When Sn3S5Se (Cm) is calculated with PBE+D3(BJ), the V/N is 23.1 Å^3/atom.
We ran PET-MAD-S 1.6 (machine-learned potential) on ε-Au3In and found that its V/N is 18.7 Å^3/atom. Experiment gives it a volume of 17.98 Å³/atom (diffraction).